DFT results

## LiYS$_{2}$ (#141)
LDA results
V/N: 19 Å³/atom

## Na$_{2}$CdPbO$_{4}$ (#121)
SevenNet-0 (machine-learned potential) results
B$_{0}$: 51 GPa

## TeO$_{3}$ (#167), uniaxially strained by -1.5% along [0001]
PBEsol results
remark: without LO-TO splitting
highest-frequency Γ mode without LO–TO splitting: 805 1/cm

## MgMoSe$_{4}$ (#15), (010) in-plane biaxial strain of -3%
r2SCAN results
mean density of states in a window of roughly ±0.4 eV centred on E$_{F}$: 0.394 states/eV per atom

## LaCu$_{4}$Ga (#65)
r2SCAN results
mean density of states in a window of roughly ±0.2 eV centred on E$_{F}$: 0.460 states/eV per atom
polarization-averaged intraband plasma energy: 5.072 eV
product of resistivity and electron mean free path, averaged over directions: 11.50 10⁻¹⁶ Ω m²

## cubic SnTe, uniaxially strained by -0.75% along [001]
r2SCAN results
E$_{strain}$: 0.914 meV/atom
axial stress under uniaxial loading (tensile positive): -1.021 GPa

## Zn$_{2}$VO$_{4}$ (#12)
PBEsol results
V/N: 11 Å³/atom

## Ta$_{4}$W$_{3}$ (#139)
HSE06 results
lowest optical phonon frequency at Γ (imaginary shown as negative): 40.39 1/cm

## ordered Mg$_{0.5}$Zn$_{0.5}$O (#164), uniaxially strained by +0.5% along [0001]
DD-r2SCANH results
calculated VBM–CBM gap: 4.8 eV
measured: Mg0.5Zn0.5O (alloy): band gap 4.5 eV (film, metastable solid solution)

## Hf$_{2}$ZrGa$_{3}$Al$_{6}$ (#69), P = 2 GPa
rMS-RPBEl results
mean density of states in a window of roughly ±0.4 eV centred on E$_{F}$: 0.309 states/eV per atom

## SbBP2 (P3m1)
PBEsol results
E$_{f}$: 0.2 eV/atom

## Ba$_{2}$CdCu (#160), lattice fixed to that of Ba$_{2}$AgCu
PBEsol results
lowest optical phonon frequency at Γ (imaginary shown as negative): 50.63 1/cm

## Mg3ZnCd2Cl6 (C2/m)
r2SCAN results
remark: doubtful: it relaxed to a cell whose proportions differ from the given one's by over 8%
orientationally averaged effective hole mass (harmonic average): 0.292 m₀
mixing enthalpy with respect to R$\bar{3}$m MgCdCl$_{2}$ and R$\bar{3}$m MgZnCl$_{2}$: -0.421 meV/atom

## Cs2TeCl4I2 (I4/m)
PBEsol results
orientationally averaged effective hole mass (harmonic average): 2.388 m₀
shear modulus (VRH average): 4.97 GPa
modulus of elasticity (Hill average): 12.92 GPa
single-crystal elastic constant C11: 18.91 GPa
single-crystal elastic constant C12: 7.11 GPa

## MgIn$_{2}$SnAs$_{4}$ (#121)
CHGNet 0.3.0 (machine-learned potential) results
remark: without LO-TO splitting
highest-frequency Γ mode without LO–TO splitting: 204 1/cm

## HfPdAgAl (#216), lattice fixed to that of HfPdAgIn
r2SCAN results
dimensionless electron–phonon coupling λ$_{el}$-ph: 0.707
average distance an electron travels between collisions at 300 K: 3.577 nm

## KBrCl$_{2}$ (#194)
r2SCAN+D3(BJ) results
remark: without LO-TO splitting
highest-frequency Γ mode without LO–TO splitting: 305 1/cm

## In$_{2}$Ga$_{2}$SSe$_{3}$ (#6), (001) in-plane biaxial strain of -2%
DD-r2SCANH results
calculated VBM–CBM gap: 2.2 eV

## AlB3AsSb3 (Pmm2)
LDA results
calculated VBM–CBM gap: 0.6 eV

## P (#166), P = 6 GPa
r2SCAN+D3(BJ) results
calculated VBM–CBM gap: 0.4 eV
measured: P (black phosphorus, Cmce) at ambient pressure: band gap 0.36 eV (powder, microwave conductivity)

## Ti5Cr (P-1)
PBEsol results
V/N: 16 Å³/atom

## Y$_{2}$ScN$_{2}$ (#8)
rMS-RPBEl results
calculated VBM–CBM gap: 0.0 eV

## MgTaIr$_{2}$ (#139)
r2SCAN results
V/N: 15 Å³/atom

## HgF$_{2}$ (#62)
HSE06 results
maximum first-shell F–neighbour separation r$_{max}$: 2.508 Å